Simulation summary

NiTi (P2_1/m), -1% strain applied along the [100] axis / PBEsol (remark: without LO-TO splitting) / highest zone-center phonon frequency 253 cm⁻¹
SrCu2Al9 (P6/mmm) / PET-OMat-S (machine-learned potential) (remark: without LO-TO splitting) / highest zone-center phonon frequency 418 cm⁻¹
Zn3WN4 (I-42m), (100)-plane biaxial strain: -3%, cell clamped out of plane / r²SCAN / mean distance to the nearest neighbour 1.909 Å / shortest distance from N to its first shell of neighbours 1.862 Å / longest distance from N to its first shell of neighbours 1.999 Å
TaO (P4/nmm), +2.4% uniaxial strain along [001] / PBEsol / volume 11.4 Å³ per atom [measured: unstrained TaO (Fm-3m): volume = 10.81 Å³/atom (diffraction)]
magnesium tetraphosphide (MgP4) (P2_1/c) / HSE06 / mean distance from P to its 2 nearest neighbours 2.179 Å
AuSbS (Pmn2_1) / WC (remark: doubtful: it includes the strain energy of another functional's geometry) / formation energy -0.10 eV per atom
Al5P2As3 (I-4m2), pressurized to 6 GPa / HSE06 / calculated smallest direct gap 2.139 eV
Mg2Zn3O5 (I-4m2) / PBEsol / elastic Debye temperature 444.5 K
CrPb2 (I4/mmm) / HSE06 (remark: not the ground state; doubtful: it relaxed to a cell whose proportions differ from the given one's by over 8%; without LO-TO splitting) / highest zone-center phonon frequency 123 cm⁻¹
BaAgAuF6 (C2) / HSE06 / volume 18.5 Å³ per atom
K2ZrRuO6 (Amm2) / revTPSS / density of states within about 0.2 eV of the Fermi level 0.297 states/eV per atom
LaCu2Ga3 (P6/mmm) / HSE06 / volume 17.6 Å³ per atom